Simulation summary

r²SCANh gives B1 LaS (remark: the same as its TO mode, since it is a metal in this method) a longitudinal optical phonon frequency at the Γ point of 262 cm⁻¹.
HSE predicts that K2Mo3O10 (space group C2/c) has a static dielectric constant of 9.8. In the lab, it shows a static permittivity of 5.6 (ceramic, microwave, sintered at 520 C).
MACE-MPA-0 (a learned potential that was trained on PBE), at its own relaxed structure and not DFT's predicts that Na2B8O13 (space group P21/c) has a formation energy per atom of -2.37 eV atom⁻¹. When it is measured, the formation enthalpy is -1413.2 kcal/mol, or -2.6645 eV/atom (298 K).
r²SCAN+rVV10 predicts that LaCuOSe (space group P4/nmm) has a formation energy per atom of -2.25 eV atom⁻¹.
PBE0 predicts that KB3O5 (space group P2_1/c) has a formation energy per atom of -2.52 eV atom⁻¹. Measurements on K2B6O10 (phase not stated) find a formation enthalpy of -1107.4 kcal/mol, or -2.6679 eV/atom (polycrystal, 298 K, solution calorimetry).
DFT-LDA gives Ni2SiO4 (space group Fd-3m) a bulk modulus K of 243 GPa. Measurements on it find a bulk modulus of 227 GPa (spinel, single crystal, static compression XRD).
r²SCAN with independent particles and HSE06's gap, at long wavelengths gives cubic BaZrO3 (r2SCAN-optimized structure) a refractive index (RI) of 2.03 and a birefringence δ of 0.000.
HSEsol gives Ba2CoWO6 (space group Fm-3m) an average volume per atom of 12.9 Å³ per atom. Experimentally, it has a volume of 13.33 Å³/atom (diffraction).
vdW-DF2 predicts that RbCuZrS3 (space group Cmcm) has a cell parameter a of 3.883 Å, a b lattice parameter of 14.896 Å and a unit cell dimension c of 10.106 Å. Experimentally, it has a = 3.76 Å (single crystal, 293 K, single-crystal X-ray diffraction, on the paper's own axes).
B3LYP predicts that Tl4CdI6 (space group P4/mnc) (remark: it relaxed far from the starting structure) has a formation energy per atom of -0.79 eV atom⁻¹.
RPBE gives delafossite LaCuO2 (space group R-3m) a cell parameter a of 3.896 Å and a unit cell dimension c of 17.242 Å. In experiments on it, a = 3.83, c = 17.1 Å (diffraction).
r²SCAN-L predicts that NdIr2 (space group Fd-3m) has a cell parameter a of 7.692 Å. Measurements on it find a = 7.605 Å (C15 Cu2Mg type).
mTASK gives cotunnite-type PbBr2 (geometry: r2SCAN-rVV10) a calculated VBM–CBM gap of 5.11 eV. Experiment gives it a band gap of 4.1 eV (8 K, two-photon excitation spectroscopy).
DFT-LDA gives B2 IrAl (space group Pm-3m) a formation energy per atom of -0.95 eV atom⁻¹. In the lab, it shows a formation enthalpy of -185.5 kJ/mol (powder, direct synthesis calorimetry).
DFT-LDA gives β-K2CrO4 a calculated direct band gap of 3.00 eV.
r²SCAN0 gives hexagonal La2O2S a formation energy per atom of -3.56 eV atom⁻¹. When La2O2S (P-3m1) is measured, the formation enthalpy is -1724 kJ/mol (powder, average of compiled experimental values).
vdW-DF-cx predicts that BaZnF4 (space group Cmc2_1) has a bulk modulus K of 58 GPa.
HSE predicts that trirutile NiTa2O6 (structure optimized with r2SCAN+U) (remark: on the structure from r²SCAN+U, of the electrons alone, at long wavelengths) has a refractive index (RI) of 2.19 and a birefringence δ of 0.100.
B3LYP predicts that rock-salt BaS (space group Fm-3m) has a high-frequency relative permittivity of 4.14. Experiment gives it an electronic permittivity of 4.64 (rock-salt).
SCAN, Reuss's bound, as under hydrostatic pressure gives MnSiO3 clinopyroxene a bulk modulus K of 81 GPa. In the lab, MnSiO3 (P21/c) shows a bulk modulus of 102 GPa (clinopyroxene P21/c).
PBE+D3 predicts that Tl2SnS3 (space group C2/m) (remark: D3 may have made this false) has an average volume per atom of 28.1 Å³ per atom. Measurements on it find a volume of 27.15 Å³/atom (diffraction).
G0W0 from r²SCAN+U predicts that Ni3TeO6 (space group R3) (structure optimized with r2SCAN+U) has a calculated VBM–CBM gap of 3.46 eV. In experiments on it, the band gap is 2.6 eV (single crystal, optical transmittance).
r²SCAN+D3 predicts that Nd3Ga3Ge2O10S3 (space group P-62c) has a cell parameter a of 10.020 Å and a unit cell dimension c of 7.334 Å. As measured, it has a = 10.016, c = 7.337 Å (hexagonal, single crystal).
revPBE+D3 predicts that BiSbTeSe2 (space group R3m) has a static dielectric constant of 82.0. In experiments on BiSbTeSe2 (alloy, R-3m), the static permittivity is 200 (in the basal plane, Drude-Lorentz fit of far-infrared reflectivity).